Q: What does optB88-vdW give for rhombohedral Cd3PbSe4 in No. 160?
A: The E_f is -0.5 eV atom⁻¹.

Task: estimate the PBEsol result for Cd2ZnSe3 in Cc.
Answer: min. optical phonon freq. at Γ (imag. as negative) 37.06 cm-1

Q: What does SG4 give for orthorhombic Ga6AlAsSb6 in No. 44 (ε = +1% along [100], all other strain components zero)?
A: The E(ε) − E(0) is 0.772 meV atom⁻¹ and the stress along the uniaxial loading direction (positive for tension) is 1.012 GPa.

Q: What does TASK give for monoclinic RbTlCuAuI4 in No. 5 (+0.5% uniaxial deformation along [100])?
A: The computed band gap is 3.1 eV.

Q: What does HSE06 give for Ni2GeO4 in Fd-3m?
A: The unit-cell parameter a is 8.230 angstrom, the mass density is 6.054 g/cm3, the ⟨d_NN⟩ is 1.858 angstrom, the smallest first-neighbour distance of nickel is 2.061 angstrom and the d_max from Ni to its first coordination shell is 2.061 angstrom.
In the lab, Ni2GeO4 (Fd-3m) shows a = 8.216 Å (spinel).

Task: estimate the optB86b-vdW result for orthorhombic YInO3.
Answer: m_h* (harmonic average over directions) 1.197 m0

Task: estimate the PBEsol result for tetragonal YBaCuFeO5 in No. 99 (ε = +2% along [001], all other strain components zero) (remark: not the ground state; without LO-TO splitting).
Answer: top zone-centre optical mode 587 cm-1
When unstrained YBaCuFeO5 (alloy, P4/mmm) is measured, the highest zone-centre phonon is 675 cm⁻¹ (300 K, Raman).

Q: What does r2SCAN+D3(BJ)-ATM give for trigonal Hf2TiTe6 in No. 164?
A: The volume is 30 Å3/atom.

Q: What does PET-OMat-S (machine-learned potential) give for tetragonal BaSrCa2Pt in No. 123?
A: The E_f is -0.4 eV atom⁻¹.

Task: estimate the GW (G₀W₀@r2SCAN) result for rhombohedral CdHg3ZnS5 in No. 160 (at p = 2 GPa).
Answer: computed smallest direct gap 0.778 eV

Task: estimate the r2SCAN+D3(BJ)-ATM result for In5GaAs3PSb2 in P1 (+2.4% biaxial strain in the (010) plane).
Answer: volume 29 Å3/atom

Task: estimate the EV93 result for cubic LaAlBr6 in No. 225.
Answer: average ε_∞ 3.342, orientationally averaged refractive index in the long-wavelength limit 1.828 and birefringence (n_e − n_o) 0.000

Task: estimate the r2SCAN result for Pb2Sb2O4BrCl in Amm2.
Answer: d_max from Cl to its first coordination shell 3.766 angstrom

Q: What does HSE06+BSE give for Sr2LaAgF8 in I4/mmm (remark: doubtful)?
A: The ground-state direct-exciton binding energy is 2.370 eV and the refractive index n at 589 nm with electron-hole interaction is 1.565.

Task: estimate the PBEsol result for orthorhombic Ti5Sn in No. 65.
Answer: min. optical phonon freq. at Γ (imag. as negative) 137.4 cm-1

Q: What does HSE06 give for monoclinic Cd4Mg2Se5Te in No. 8?
A: The highest zone-center phonon frequency of the computed cell is 290.8 cm-1.

Q: What does r2SCAN give for trigonal In4Al2PBi5 in No. 156?
A: The mass density is 6.434 g/cm3, the ⟨d_NN⟩ is 2.770 angstrom, the unit-cell parameter a is 4.564 angstrom, the lattice constant c is 22.74 angstrom and the ⟨d_NN⟩ (Bi site, 4-fold coordination) is 2.847 angstrom.

Task: estimate the HSE06 result for cubic HfPt7 in No. 225.
Answer: E_f -0.6 eV atom⁻¹

Q: What does LDA give for tetragonal CuAlO2 in No. 122?
A: The E_f is -2.1 eV atom⁻¹.

Q: What does HSE12 give for orthorhombic PtGe2 in No. 58 (+3.6% uniaxial deformation along [001])?
A: The computed band gap is 0.0 eV.
Measurements on unstrained PtGe2 (Pnnm) find a band gap of 0 eV (metallic, no gap).

Q: What does PBEsol give for tetragonal ScZrCuZn in No. 99 (fixed ScZrAuZn cell)?
A: The density of states N(E) averaged over approximately E_F ± 0.2 eV is 1.264 states/eV per atom, the average v_F is 1.831 10⁵ m/s, the Drude ħω_p (rms average over x, y and z) is 3.073 eV, the in-plane Drude plasma frequency is 2.824 eV, the Drude plasma frequency for light polarized along c is 3.519 eV and the directionally averaged resistivity–mean free path product is 12.32 10⁻¹⁶ Ω m².

Q: What does PET-OMat-S (machine-learned potential) give for rhombohedral In5PAs3Sb in No. 160?
A: The min. optical phonon freq. at Γ (imag. as negative) is 26.97 cm-1, the average lattice thermal conductivity at 300 K is 7.285 W/mK, the basal-plane (⊥ c) lattice thermal conductivity at T = 300 K is 8.138 W/mK, the κ_L along the c axis at 300 K is 5.577 W/mK and the mean phonon thermal conductivity κ_ph at 300 K, excluding phonon-isotope scattering is 7.299 W/mK.

Task: estimate the HSE06+BSE result for rhombohedral YSbO3 in No. 160 (at p = 1.5 GPa).
Answer: ground-state direct-exciton binding energy 0.535 eV, lowest dipole-allowed exciton energy 4.445 eV and refractive index n at 589 nm with electron-hole interaction 2.120

Q: What does LDA give for Sb2S2Se in R-3m (remark: without LO-TO splitting)?
A: The top zone-centre optical mode is 275 cm-1.

Task: estimate the PBEsol result for tetragonal IrAgCu2 in No. 123 (at p = 5 GPa) (remark: without LO-TO splitting).
Answer: top zone-centre optical mode 245 cm-1

Q: What does HSE06 give for CrB-type VB (-1.2% (100) biaxial strain) (remark: without LO-TO splitting)?
A: The top zone-centre optical mode is 824 cm-1.

Task: estimate the HSE06 result for Ag2ZnPbSe4 in I-42m (at 3 GPa).
Answer: density of states N(E) averaged over approximately E_F ± 0.2 eV 0.024 states/eV per atom

Task: estimate the LDA result for MgZn3Sn4As8 in P1.
Answer: computed band gap 0.0 eV

Task: estimate the r2SCAN+rVV10 result for trigonal Mo3SSe5 in No. 156.
Answer: E_f -0.5 eV atom⁻¹

Q: What does r2SCAN+rVV10 give for orthorhombic Sr3Fe2O5 in No. 71 (at p = 2 GPa)?
A: The net magnetic moment μ is 0.7 μ_B/atom.

Q: What does MS-B86bl give for rhombohedral Eu3MgSe2Te2 in No. 160?
A: The computed band gap is 0.0 eV.

Task: estimate the PBEsol result for rhombohedral KGeP in No. 160.
Answer: volume 25 Å3/atom